DFT results

| formula | space group | method | result | experimental value |
|---|---|---|---|---|
| L12 CoPt3 | - | MS2 | volume per atom 14 Å³ per atom | volume 14.06 Å³/atom (diffraction) |
| Rh2Si | Pnma, orthorhombic | GGA-PBEsol | a 5.361 Å; lattice parameter b 3.921 Å; lattice parameter c 7.393 Å | a = 5.41, b = 3.93, c = 7.38 Å (X-ray diffraction, on the paper's own axes) |
| Zr5Sn3 | P63/mcm | r2SCAN0 | a 8.487 Å; lattice parameter c 5.768 Å | a = 8.461 Å (Mn5Si3 type) |
| berthierite (FeSb2S4) | - | HSE06 hybrid DFT | a 11.660 Å; lattice parameter b 3.768 Å; lattice parameter c 14.681 Å | a = 11.385, b = 3.765, c = 14.147 Å (orthorhombic berthierite, Pnma setting, powder XRD, on the paper's own axes) |